First-principles data

Cu16Mg7TiSn8Te32 (I-42m) | r2SCAN+rVV10 | modulus of rigidity (G) 19 GPa | modulus of elasticity 51 GPa
Sn(SCN)₂ (P-1) | r2SCAN+rVV10 | formation enthalpy 0.12 eV per atom
HfTa3C2 (P-3m1) | r2SCAN | ρ_calc 14.36 g/cm^3 | formation energy ΔE_cp relative to the most competing phases 35 meV per atom | E_coh per atom 8.27 eV per atom | density of states at the Fermi level 0.38 per eV per atom
Ba₂Cd₂(PO₄)₂(TeO₃) (P2₁/c) | r2SCAN | net spin moment 0.00 μB/atom
Bi8MoSb3S16Br4 (P-1) | r2SCAN+rVV10 | maximum on-site magnetic moment 1.91 μ_B | saturation magnetization 0.00 T | energy of the lowest non-ferromagnetic order relative to the ferromagnetic state -12 meV per magnetic atom
KCuZrS₃ (Cmcm) | r2SCAN | mean atomic volume 21.6 Å^3/atom
BaS₂ (C2/c) | QSGW with the vertex | E_g (QSGW with vertex corrections) 3.75 eV | vertex-corrected QSGW direct band gap 3.76 eV [expt.: BaS2 (C2/c): band gap 2.72 eV (nanostructure, diffuse reflectance)]
Ba₄BiFeO₈ (Cmmm) | r2SCAN | modulus of rigidity (G) 48 GPa | modulus of elasticity 125 GPa
(0 0 1)-oriented NaMn₂N₃ surface (Cmc2₁) | r2SCAN (remark: on the N side of (001), O next to Na, H to N, at a higher saddle than the lowest, with the bond at 1.38 Å) | transition-state (TS) energy for H₂O splitting at the r2SCAN level 0.542 eV
LaScTeO6 (P-31c) | derived from a search for surface states (r2SCAN) | surface band gap as a percentage of the bulk gap at the semi-local level 69 %
eta-MgZn₂ | r2SCAN+rVV10 | net spin moment 0.00 μB/atom
Rb₂Se₂ (P-62m) | r2SCAN+rVV10 | modulus of rigidity (G) 8 GPa | modulus of elasticity 20 GPa
RbBO2 (R-3c) | HSE06 | calculated direct band gap 5.72 eV
BaGdO₂ (R-3m), interstitial boron atom | r2SCAN | B binding energy (one added atom) -2.82 eV | relaxation volume of one B interstitial 22.0 Å^3 | change in total cell magnetisation on addition of one boron atom 0.39 μ_B
AlWO₄ (C2/m) | r2SCAN | modulus of rigidity (G) 154 GPa | modulus of elasticity 387 GPa
(0001)-oriented YMgAl surface (P-62m) | r2SCAN | specific surface energy 1.37 J/m2
(3 2 1)-oriented La₄Si₃ surface (I-43d) | r2SCAN | specific surface energy 1.00 J/m2
(2 0 1)-oriented Mg₂Pt₅Ge surface (Pbam) | r2SCAN | r²SCAN adsorption energy E_ads of molecularly adsorbed H₂O -0.84 eV
CrSiF₆ (P-1) | r2SCAN+U | ρ_calc 3.43 g/cm^3 | formation energy ΔE_cp relative to the most competing phases -19 meV per atom
fergusonite GdNbO₄ | HSE06 | calculated electronic band gap 5.25 eV [expt.: band gap 4.93 eV (monoclinic fergusonite, powder, UV-vis diffuse reflectance)]
(0 0 1)-oriented Ruddlesden-Popper Ba₂SnO₄ surface (I4/mmm) | HSE06, as a correction to r2SCAN | E_vac − E_C (HSE06) 0.37 eV | ionisation potential at the HSE06 level 4.72 eV
TlBi2Te4 (R-3m), (10-14) surface | r2SCAN+rVV10 | specific surface energy 0.32 J/m2
LaAgTiO₄ (P4/nmm) | r2SCAN | ρ_calc 6.37 g/cm^3 | formation energy ΔE_cp relative to the most competing phases 83 meV per atom | E_coh per atom 6.07 eV per atom
Ba₅Sb₂O₂ (P4/mmm) | r2SCAN | formation enthalpy -1.97 eV per atom